Calculations on HfTi4Se10 (P-3m1) (+1.2% biaxial strain in the (0001) plane) with optB88-vdW yield a mean atomic volume of 23.4 A^3/atom.
Calculations on Cr4S3Se3 (R3, #146) (-0.8% strain applied along the [0001] axis) with SevenNet-l3i5 (machine-learned potential) yield a mean atomic volume of 18.8 A^3/atom.
With Stillinger-Weber (force field), we obtain for Zn2Hg2SeTe3 (Pm) a mean atomic volume of 29.5 A^3/atom.
Calculations on Bi4O4SeTe (C2/m, #12) (-1.5% strain applied along the [001] axis) with DFT (PBE) yield a mean atomic volume of 19.9 A^3/atom.
With rev-vdW-DF2, we obtain for SnSi3C6 (R3m, #160) a mean atomic volume of 10.9 A^3/atom.
With PBE+D3(BJ), we obtain for Al2O3 (R-3, #148) (+1% strain applied along the [0001] axis) a mean atomic volume of 9.1 A^3/atom. When unstrained Al2O3 (R-3c) is measured, the volume is 8.48 Å³/atom (diffraction).
With r2SCAN meta-GGA, we obtain for TiCuAl (P3m1, #156) a mean atomic volume of 14.6 A^3/atom.
Calculations on InGa2AlSe6 (R3) with DFT (PBEsol) yield a mean atomic volume of 22.1 A^3/atom.
With DFT-LDA, we obtain for Al6PAs3Sb2 (Pmm2) a mean atomic volume of 24.0 A^3/atom.
Calculations on RuIr2NbO8 (Cmm2, #35) with MACE-MPA-0 (machine-learned potential) yield a mean atomic volume of 11.4 A^3/atom.
Calculations on PbZn4S5 (I-4m2, #119) with DFT-LDA yield a mean atomic volume of 21.0 A^3/atom.
With DFT (PBEsol), we obtain for RuFe (Cm, #8) (-1% (001) biaxial strain) (remark: doubtful) a mean atomic volume of 11.6 A^3/atom.
Calculations on Pb2SSe (P4/nmm) (-1.5% biaxial strain in the (001) plane) with DFT (PBEsol) yield a mean atomic volume of 26.4 A^3/atom.
Calculations on MgCdSn2Se4 (Cmmm, #65) (-1.6% strain applied along the [001] axis) with SevenNet-l3i5 (machine-learned potential) yield a mean atomic volume of 24.8 A^3/atom.
Calculations on InGa2AlO6 (R3, #146) (+1% strain applied along the [0001] axis) with SevenNet-0 (machine-learned potential) yield a mean atomic volume of 10.5 A^3/atom.
Calculations on Cd5SnS5Se (P3m1, #156) (0.5 GPa) with r2SCAN meta-GGA yield a mean atomic volume of 27.0 A^3/atom.